Calculations on W3S2Se2Te2 in P3m1 (-3% biaxial strain in the (0001) plane) with vdW-DF-cx yield a volume of 20.5 Å3/atom.
Calculations on C5N4 in R3c (ε_biax = +2% in the (11-20) plane) with r²SCAN+D3(BJ) yield a volume of 14.3 Å3/atom.
With DFT-r2SCAN, we obtain for Cs2NaYbCl6 in Fm-3m a volume of 30.2 Å3/atom.
With rVV10, we obtain for Si2H12B2N2 in P21/c a volume of 9.2 Å3/atom.
With DFT-HSE06, we obtain for Rb2PdHg2Cl8 in C2/m a volume of 30.5 Å3/atom. Measurements on it find a volume of 27.85 Å³/atom (diffraction).
Calculations on C20H16Br2 in P-1 (at 3 GPa) with r²SCAN+D3(BJ) yield a volume of 8.8 Å3/atom. Experimentally, C20H16Br2 (P-1) at ambient pressure has a volume of 10.60 Å³/atom (133 K, diffraction).
With PET-MAD-S 1.6 (machine-learned potential), we obtain for GaAlNBi in P3m1 a volume of 19.8 Å3/atom.
Calculations on Sn2Ge5Te7 in R-3m with DFT-r2SCAN yield a volume of 28.2 Å3/atom.
With DFT (LDA), we obtain for rock-salt cadmium oxide (ε_[001] = +1.5%, uniaxial) a volume of 12.6 Å3/atom. In the lab, unstrained CdO (Fm-3m) shows a volume of 12.95 Å³/atom (diffraction).
With DFT-r2SCAN, we obtain for TiPt2CoGe2 in P-6m2 (remark: doubtful) a volume of 14.7 Å3/atom.
Calculations on Ca2CdO2I2 in C2/m with DFT (LDA) yield a volume of 22.1 Å3/atom.
Calculations on LuCuO2 in R-3m (ε_[1-100] = -1.6%, uniaxial) with DFT-HSE06 yield a volume of 14.6 Å3/atom.
Calculations on UFeAs2 in P4/nmm (ε_[100] = +1%, uniaxial) with DFT-r2SCAN (remark: doubtful) yield a volume of 17.7 Å3/atom.
Calculations on CaPtSn in P213 with SG4 yield a volume of 25.6 Å3/atom.
With DFT-PBEsol, we obtain for NbMo in Cmmm a volume of 16.2 Å3/atom.
Calculations on TiNbMo5 in Fmm2 with DFT-r2SCAN yield a volume of 16.0 Å3/atom.